DFT results

* GeS, nanosheet: r2SCAN ionization energy 5.3 eV
* CaCrF6In (P321): PBE+U net magnetic moment μ 0.3 μB per atom
* CdI2-type PdTe2, pressurized to 4 GPa: PBEsol frequency of the lowest Γ-point optical mode (negative values denote imaginary frequencies) 93.86 cm-1
* α-Ga4GeO8: PBE hole effective mass (harmonic mean over directions) 3.181 m_e
* VSSe (P3m1), +1% biaxial strain in the (0001) plane: PBE+D3(BJ) net magnetic moment μ 0.3 μB per atom
* Bi2GeSb2Te7 (P-3m1), uniaxially strained by +1.5% along [11-20]: HSE06@PBE (remark: doubtful: the step to a band edge, which was taken from another method's bands, may not hold here) calculated minimum direct energy gap 0.362 eV
* A-type La2O3, (0001) biaxial strain, ε = -2.4%: PBE+D3(BJ) (remark: without LO-TO splitting) highest Γ-point phonon frequency 442 cm-1; vs lab value: unstrained La2O3 (P-3m1): highest zone-centre phonon = 408 cm⁻¹ (single crystal, Raman spectroscopy)
* AgH2KO2 (Pma2): SevenNet-0 (machine-learned potential) volume per atom 14 Å³ per atom
* MoW (Cmmm): r2SCAN near-Fermi-level density of states (DOS, window half-width ≈ 0.2 eV) 0.477 states/eV per atom, average Fermi velocity 8.068 10⁵ m/s
* Ga3N8V3 (P-6): r2SCAN+rVV10 volume per atom 13 Å³ per atom
* CaLa2TiO6 (R-3): MACE-MPA-0 (machine-learned potential) volume per atom 14 Å³ per atom
* O3PbTi (Amm2): rev-vdW-DF2 relative energy vs. the Pm-3m polymorph -11.93 meV/atom
* CaCl2, nanosheet, +3% in-plane uniaxial strain perpendicular to the shortest lattice vector, other dimensions fixed: HSE06@PBE calculated bandgap 7.5 eV
* orthorhombic P2Si (Pbam): HSE06@PBE calculated minimum direct energy gap 1.834 eV; vs lab value: optical gap = 1.89 eV (300 K, optical absorption)
* CaO3Zr (P3m1), (0001) biaxial strain, ε = +1%: PBE volume per atom 13 Å³ per atom; vs lab value: unstrained CaO3Zr (Pm-3m): volume = 12.99 Å³/atom (diffraction)
* BiO3Ti (Pm-3m): PBEsol net magnetic moment μ 0.0 μB per atom